DFT-PBE run on TaTiN [P4/nmm], -1% biaxial strain in the (100) plane finished: volume per atom = 13 A^3/atom
DFT (LDA) run on Pb₂Si [Imm2], -1.5% uniaxial strain along [100] finished: volume per atom = 33 A^3/atom
BLYP run on wurtzite GaSb [P63mc] finished: volume per atom = 32 A^3/atom
PET-OMAD-S (machine-learned potential) run on CrN [P-6m2], +1.2% biaxial strain in the (11-20) plane finished: volume per atom = 8 A^3/atom; vs expt.: unstrained CrN (Fm-3m): volume 8.92 Å³/atom (diffraction)
rigid-ion Morse (force field) run on ordered Mg₀.₅Zn₀.₅O [P-3m1], -1.2% uniaxial strain along [11-20] finished: volume per atom = 9 A^3/atom
DFT-PBEsol run on LaLuAl₂O₆ [P4/mmm], at 2.5 GPa finished: volume per atom = 10 A^3/atom
rev-vdW-DF2 run on ordered MoSe₀.₅Te₁.₅ [P-6m2], -0.5% biaxial strain in the (0001) plane finished: volume per atom = 24 A^3/atom
DFT-PBE run on ordered Na₀.₅Li₀.₅Ta₀.₅Nb₀.₅O₃ [R3], +1% biaxial strain in the (10-10) plane finished: volume per atom = 12 A^3/atom
DFT-PBEsol run on NbMnCoAl [F-43m] finished: volume per atom = 13 A^3/atom
PET-OMAD-S (machine-learned potential) run on ordered SrTi₀.₅Zr₀.₅O₃ [P4/mmm], at 6 GPa finished: volume per atom = 13 A^3/atom
MACE-MPA-0+D3(BJ) (machine-learned potential) run on BiSb3Se4Te2 [Pm], +2.4% biaxial strain in the (001) plane finished: volume per atom = 29 A^3/atom
DFT-PBE run on ScYO₃ [P3m1] finished: volume per atom = 13 A^3/atom